Crystal, Symmetry, System, Functional, Remark, Result, experiment
Cu2B2S3Se, C2, -, DFT (r2SCAN), -, lowest optical phonon at the zone centre (negative if imaginary) 89.63 cm⁻¹; mean electronic relative permittivity 8.079; long-wavelength refractive index (mean over directions) 2.842, -
InBiO3, "R-3, rhombohedral", pressurized to 2 GPa, DFT-PBEsol, -, computed band gap 1.64 eV, -
CsAuMgTe2, "Cmme, orthorhombic", -3% (010) biaxial strain, RS-DDH, -, computed band gap 3.25 eV, -
hexagonal Pd2Ge, -, -, SevenNet-l3i5 (machine-learned potential), -, lowest optical phonon at the zone centre (negative if imaginary) 37.20 cm⁻¹, -
Cu4TaNb3O12, "C2, monoclinic", -, DFT-PBEsol, doubtful, mean electronic relative permittivity 6.109; long-wavelength refractive index (mean over directions) 2.471, -
NbC, P-6m2, -, RPA@r²SCAN, -, formation energy -0.21 eV per atom, "NbC (face-centred cubic, Fm-3m): formation enthalpy = -140.6 kJ/mol"
Cu2Si, P-62m, -, N12, -, computed band gap 0.00 eV, -
Ca2Cu2AsSb, "P-6m2, hexagonal", -, MACE-MPA-0 (machine-learned potential), -, shear modulus (Hill average) 34.45 GPa; Young's modulus (Hill average) 85.89 GPa; elastic constant C11 128.9 GPa; elastic constant C12 46.55 GPa; elastic constant C13 34.60 GPa; elastic constant C33 60.27 GPa, -
Tl2PdClBr3, "Amm2, orthorhombic", -, DFT (LDA), -, volume 29.7 Å³ per atom, -
Ta3PtN, Pm-3m, -, rVV10, without LO-TO splitting, highest zone-center phonon 622 cm⁻¹, -
AuCu3-type YTl3, Pm-3m, -, DFT (r2SCAN), -, bulk modulus 54 GPa, -
1T-HfSe2, -, uniaxial strain ε = -1.6% along [1-100], r²SCAN+D3(BJ), -, lowest optical phonon at the zone centre (negative if imaginary) 103.7 cm⁻¹, -
TaNb2Au6In3, Cmmm, -, DFT (r2SCAN), -, formation energy -0.13 eV per atom, -
rhombohedral KNbO3, R3m, +1% uniaxial strain along [1-100], SCAN, "doubtful: the cells may differ in a second way, such as a distortion that only some of them made, so their differences needn't come from the stated change", computed band gap 2.54 eV, -
TiSi3C4, Amm2, +1.5% uniaxial strain along [010], TASK, -, computed smallest direct gap 2.204 eV, -
TaGeSi, "Fdd2, orthorhombic", -, r²SCAN+rVV10, -, density of states within about 0.2 eV of the Fermi level 0.257 states/eV per atom, -
alpha-PbO2-type SnO2, -, -, r²SCAN+D3(BJ)-ATM, -, mean electronic relative permittivity 4.209; long-wavelength refractive index (mean over directions) 2.052, "SnO2 (P42/mnm): electronic permittivity = 4.05 (average over crystal directions); SnO2 (tetragonal, P42/mnm): refractive index = 1.997 (293 K)"
SrCd2PbTeSe3, Pm, -, r²SCAN+rVV10, doubtful: it includes the strain energy of another functional's geometry, formation energy -0.99 eV per atom, -
WCuAl, "Fmmm, orthorhombic", -, HSEsol, -, computed band gap 0.00 eV, -
ZrSnPtS6, "P3m1, trigonal", -, r²SCAN+D3(BJ), -, computed smallest direct gap 1.498 eV, -
wurtzite MgTe, -, +3% (0001) biaxial strain, DFT-PBEsol, -, computed band gap 2.04 eV, "unstrained MgTe (β, wurtzite, P63mc): band gap = 3.49 eV (direct)"
N, "P6_3/mmc, hexagonal", uniaxial strain ε = +3% along [11-20], BEEF-vdW, -, "energy relative to the unstrained cell 0.476 meV/atom; uniaxial stress, positive in tension 0.103 GPa", -
In2AlN3, I-4m2, +1.5% biaxial strain in the (001) plane, DFT (r2SCAN), -, strain normal to the (001) plane -1.927 %, -
pyrochlore Lu2Ti2O7, "Fd-3m, cubic", pressurized to 3 GPa, DFT (r2SCAN), -, lowest optical phonon at the zone centre (negative if imaginary) 20.05 cm⁻¹; mean electronic relative permittivity 5.472; long-wavelength refractive index (mean over directions) 2.339; birefringence (extraordinary less ordinary index) 0.000, -
ordered Ta1.5Nb0.5Cr, "P4/mmm, tetragonal", -, hybrid DFT (HSE06), -, formation energy 0.30 eV per atom, -
CSi3Ge4, "R3m, rhombohedral", -, MVS, -, density of states within about 0.2 eV of the Fermi level 0.035 states/eV per atom, -
CdAs2, I4122, -, TASK, -, computed band gap 0.97 eV, "band gap = 1.0 eV (approximate value, crystalline)"
LaH2I, "P-3m1, trigonal", -, vdW-DF3-opt2, -, formation energy -1.13 eV per atom, -
Sn5SSe2Te2, R3m, -, hybrid DFT (HSE06), -, volume 29.1 Å³ per atom, -
ordered Sc0.5Al0.5N, "I4_1/amd, tetragonal", -, Hartree-Fock, -, computed band gap 9.59 eV, -
RbMgBi, "P4/nmm, tetragonal", -1.5% (110) biaxial strain, mBEEF, -, computed band gap 0.73 eV, -
PdCuZn2, "P4/mmm, tetragonal", -, DFT-PBEsol, -, density of states within about 0.2 eV of the Fermi level 0.350 states/eV per atom; mean Fermi velocity 8.537 10⁵ m/s, -